Simulation summary

- hexagonal MoNi$_2$ (10-11) (space group P6/mmm, #191), 10.2 Å thick: r²SCAN+rVV10 computed energy band gap 0.00 eV
- orthorhombic Au$_3$Cu$_4$ (space group Fmmm, #69): SCAN+rVV10 computed energy band gap 0.00 eV
- orthorhombic Cs$_2$AsPS$_6$ (space group Imm2, #44): DFT-r2SCAN computed energy band gap 1.76 eV
- tetragonal In$_2$SbSe (110) (space group P4/mmm, #123), 5.9 Å thick: r²SCAN+D4+SOC computed energy band gap 0.00 eV
- scheelite HoVO$_4$ (001), 5.5 Å thick: DFT-PBEsol (remark: doubtful) computed energy band gap 0.55 eV [observed: bulk HoVO4 (I41/amd): band gap = 3.79 eV (optical absorption)]
- CdPbTa2O7 (space group Imma): vdW-DF2 computed energy band gap 2.33 eV
- Hf2CN (space group P4/nmm), (100) surface, 9.7 Å film: DFT-HSE06 computed energy band gap 0.00 eV
- monoclinic SrBiBS$_4$ (space group C2/m, #12): DFT-PBEsol computed energy band gap 1.40 eV
- monoclinic SrMg$_5$Se$_5$S (space group Cm, #8): GLLB-SC computed energy band gap 4.41 eV
- orthorhombic Ca$_2$Pt$_2$Ge (space group Fdd2, #43): DFT-HSE06 computed energy band gap 0.00 eV
- monoclinic CsAsH$_2$ (space group Cm, #8): SCAN+rVV10 computed energy band gap 2.06 eV
- Sr$_2$BiF$_2$, (101) slab, roughly 8 angstroms thick, using the ordered phase's crystallographic axes, outermost fluorine atoms replaced by chlorine: MS1 computed energy band gap 0.00 eV
- cubic PuB$_{12}$ (001) (space group Fm-3m, #225), 11.1 Å thick: DFT (LDA) computed energy band gap 0.00 eV
- Ti2Sn, (10-10) film, about 8 Å thick: PBEsol+SOC computed energy band gap 0.00 eV
- orthorhombic BiSb$_3$Te$_6$ (100) (space group Imm2, #44), 4.3 Å thick: DFT-HSE06 computed energy band gap 0.00 eV [observed: bulk BiSb3Te6 (alloy, R-3m): band gap = 0.17 eV (FTIR absorption edge)]
- hexagonal Mn$_2$ZnC (10-10) (space group P6$_3$/mmc, #194), 9.7 Å thick: DFT-HSE06 computed energy band gap 0.00 eV
- monoclinic ordered Y$_2$Se$_{0.5}$S$_{1.5}$Te (space group C2, #5): DFT-HSE06 computed energy band gap 2.49 eV
- hexagonal ordered ScTe$_{0.5}$S$_{0.5}$ (11-20) (space group P6$_3$/mmc, #194), 7.6 Å thick: DFT-r2SCAN computed energy band gap 0.00 eV
- Mg4Nb4Fe3RuNi4 (space group P-43m): DFT-PBEsol computed energy band gap 0.00 eV
- rhombohedral GeSi$_8$C (11-20) (space group R3m, #160), 5.6 Å thick: DFT-PBEsol computed energy band gap 0.00 eV
- trigonal SrCuO$_6$I (11-20) (space group P312, #149), 10.3 Å thick: PBEsol+DMFT computed energy band gap 0.00 eV
- Cs2AgNbS4 (space group Fddd), (010) surface, 7.0 Å film: HISS+SOC computed energy band gap 3.43 eV
- tetragonal Fe$_4$CoSi (110) (space group P4/mmm, #123), 7.9 Å thick: HISS computed energy band gap 0.00 eV
- Zr2Co2Au (space group P4/mbm), (100) surface, 10.3 Å film: HSE03 computed energy band gap 0.00 eV